Calculated properties

According to PBEsol, fcc Co has a mean density of states in a window of roughly ±0.2 eV centred on EF of 1.144 states/eV per atom, a Fermi velocity averaged over the Fermi surface of 3.738 10⁵ m/s, a near-EF spin polarization of -74.06 %, a maximum local spin moment of 1.618 μ_B, a MAE per atom (> 0 for easy axis) of 0.000 meV atom⁻¹ and a magnetocrystalline anisotropy energy density (positive for an easy axis) of 0.000 MJ/m³. As measured, Co (Fm-3m) has a magnetic anisotropy constant of -0.12 MJ/m³ (fcc). As measured, Co (cubic close-packed (fcc), nanocrystalline, Fm-3m) has an ordered moment of 1.8 μB (film, 21.6 nm, for Co, 300 K, SQUID magnetometry).

At the HSE06 level, a neutral Al interstitial in La3CdAlS7 in P63 (24-atom cell, from the pure elements) (remark: doubtful: it includes the strain energy of another functional's geometry) shows a formation enthalpy of 2.71 eV.